{"formula": "zinc-blende AlP", "sg": "F-43m", "case": "-2% biaxial strain in the (001) plane", "xc": "DFT (PBEsol)", "atomic volume [Å3/atom]": 20.0}
{"formula": "rock-salt BaSe", "case": "-1% biaxial strain in the (001) plane", "xc": "PET-MAD-S 1.6 (machine-learned potential)", "atomic volume [Å3/atom]": 35.9, "expt.": "unstrained BaSe (Fm-3m): volume = 35.94 Å³/atom (diffraction)"}
{"formula": "trigonal GaAlP₂", "sg": "P3m1", "xc": "DFT (r2SCAN)", "atomic volume [Å3/atom]": 20.4}
{"formula": "BaIr2P2", "sg": "I4/mmm", "xc": "DFT (PBEsol)", "atomic volume [Å3/atom]": 19.4, "expt.": "volume = 19.58 Å³/atom (diffraction)"}